CsKS (space group F-43m) was studied in PET-OMat-S+D3(BJ) (machine-learned potential), where its volume equals 39.2 Å³ per atom.

L12-ordered Cu3Ag was studied in LDA, where its volume equals 12.3 Å³ per atom.

GaBNAs (space group P3m1) was studied in HISS, where its volume equals 12.5 Å³ per atom.

BeTe (space group F-43m) was studied in GFN1-xTB (tight binding), where its volume equals 21.4 Å³ per atom.

Within MS1, InGaAl2P4 (space group Cm) (-1.5% (001) biaxial strain) is found to have a volume of 21.4 Å³ per atom.

Within r2SCAN, YSc2In2N5 (space group R-3m) is found to have a volume of 12.6 Å³ per atom.

Ta3Nb5AlGaGe2 (space group P1) was studied in PBEsol, where its volume equals 16.7 Å³ per atom.

BaCdO2 (space group P3121) was studied in BEEF-vdW, where its volume equals 20.7 Å³ per atom. In experiments on BaCdO2 (Pnma), the volume is 16.86 Å³/atom (diffraction).

La6BiO12 (space group R-3) was studied in HSE06, where its volume equals 16.4 Å³ per atom.

Within HSE06, Rb2GaF5 (space group P4/mmm) is found to have a volume of 19.4 Å³ per atom.

Ag7Sn (space group Fm-3m) was studied in MACE-MPA-0 (machine-learned potential), where its volume equals 18.7 Å³ per atom.

Within PBEsol, Cs2TlVSe4 (space group I-42m) is found to have a volume of 34.0 Å³ per atom.